1. BiSbTe₃ in R3m: r2SCAN+D3(BJ) calculated minimum direct band gap 0.473 eV
2. SnO in Pmn21: rVV10 calculated minimum direct band gap 1.901 eV [experiment: SnO (P4/nmm): smallest direct gap = 2.5 eV]
3. lithium gallium disulfide (LiGaS₂) in P3̄m1, (101̄0)-oriented surface, thickness t = 18.3 Å: PBEsol calculated minimum direct band gap 1.444 eV [experiment: bulk LiGaS2 (Pna21): band gap = 4.15 eV]
4. ordered Ge₀.₇₅Si₀.₂₅(112̄0) surface in R3m, 7.9 Å layer with hydrogen surface passivation: HSE06@PBE calculated minimum direct band gap 1.785 eV
5. ordered AlP₀.₅As₀.₂₅Sb₀.₂₅(112̄0) surface in R3m, thickness t = 4.1 Å: HSE06 calculated minimum direct band gap 2.693 eV
6. S₂SeZn₃(010) surface in Imm2, thickness t = 17.3 Å: HSE06@PBE calculated minimum direct band gap 2.969 eV
7. Cl₂KTl(101̄0) surface in P3̄m1, thickness t = 11.2 Å: HSE06@PBE calculated minimum direct band gap 4.593 eV
8. α-cristobalite-like carbon dioxide(001) surface, thickness t = 16.9 Å: r2SCAN+D3(BJ) calculated minimum direct band gap 6.486 eV
9. BiSbSe₃ in Cm: PBE+D3(BJ) calculated minimum direct band gap 0.244 eV
10. magnesium telluride (MgTe) in P6₄22, (101̄0)-oriented surface, thickness t = 6.5 Å: PBE calculated minimum direct band gap 2.204 eV [experiment: bulk MgTe (zincblende, F-43m): band gap = 3.4 eV (direct, low temperature)]
11. AlN₃Sc₂, (101̄0) slab, parent-cubic {211} orientation, thickness of about 8 Å, with replacement of the outermost scandium by gallium: PBE (remark: doubtful: the gap is so narrow that the bands may be crossed or inverted) calculated minimum direct band gap 0.144 eV
12. ordered W₀.₅Mo₀.₅SSe in Pm, isolated sheet, 2 monolayers: LDA calculated minimum direct band gap 1.421 eV [experiment: W0.5Mo0.5SSe (alloy, P63/mmc): optical gap = 1.74 eV (nanostructure, UV-Vis absorbance)]
13. GaAl4P5 in I-4, (100) surface, 8.6 Å film: HSE06@PBE calculated minimum direct band gap 1.623 eV
14. ordered In₀.₅Al₀.₅N(010) surface in Pmc2₁, thickness t = 17.4 Å: PBE0@PBE calculated minimum direct band gap 2.792 eV [experiment: In0.5Al0.5N (alloy, wurtzite, P63mc): optical gap = 2.56 eV (film, sputtered on sapphire, degenerate n-type 10^20-10^21 cm-3, Burstein-Moss shifted)]
15. ordered Ga₀.₅Al₀.₅N in P3m1: HSE06@PBE calculated minimum direct band gap 4.219 eV
16. AuInTe2 in P3m1, (11-20) surface, 9.1 Å film: LDA calculated minimum direct band gap 0.869 eV
17. Al₄F₃N₃ in C2: PBE0@PBE calculated minimum direct band gap 5.372 eV
18. thortveitite-type magnesium diarsenate(110) surface, thickness t = 15.3 Å: PBEsol calculated minimum direct band gap 3.248 eV
19. zinc-blende SiGe in F-43m, (110) surface, 5.9 Å film, hydrogen-capped: PBEsol calculated minimum direct band gap 1.440 eV
20. ordered W₀.₅Mo₀.₅O₃ in Pmn2₁: LDA calculated minimum direct band gap 2.184 eV
21. HfSSe in P3m1, isolated sheet, 5 monolayers: HSE06@PBE (remark: doubtful: the k-mesh, or the interpolation on it, may be too coarse) calculated minimum direct band gap 2.430 eV
22. thortveitite-type cadmium diarsenate(110) surface, thickness t = 16.7 Å: HSE06@PBE calculated minimum direct band gap 3.645 eV
23. ordered Mg₀.₅Zn₀.₅F₂ in P4̄2₁m: HSE06 calculated minimum direct band gap 7.477 eV
24. AlAs₂B(112̄0) surface in R3m, thickness t = 5.5 Å: LDA calculated minimum direct band gap 0.581 eV
25. rh-diindium trioxide(0001) surface, thickness t = 7.3 Å: revPBE calculated minimum direct band gap 1.774 eV [experiment: bulk In2O3 (Ia-3): optical gap = 3.7 eV]
26. BInPSb(112̄0) surface in P3m1, thickness t = 7.9 Å: PBE+D3 calculated minimum direct band gap 1.030 eV
27. O₃Sn₂Zn(100) surface in C2/m, thickness t = 8.9 Å: LDA calculated minimum direct band gap 2.061 eV
28. ordered AlP₀.₅As₀.₅ in R3m: HSE06 calculated minimum direct band gap 3.016 eV
29. ε-FeSi in P213: PBE calculated minimum direct band gap 0.178 eV [experiment: smallest direct gap = 0.08 eV (single crystal, 4.2 K, infrared reflectivity and THz spectroscopy)]
30. ordered Ge₀.₅Si₀.₅O₂(100) surface in C2/m, thickness t = 13.1 Å: HSE06@PBE calculated minimum direct band gap 2.276 eV
31. wurtzite gallium monoarsenide(101̄0) surface in P6₃mc, thickness t = 10.4 Å: PBE calculated minimum direct band gap 0.982 eV [experiment: bulk GaAs (sphalerite, F-43m): band gap = 1.43 eV (at Γ)]
32. Cd₃Se₂Te(112̄0) surface in P3m1, thickness t = 4.5 Å: HSE06@PBE calculated minimum direct band gap 2.608 eV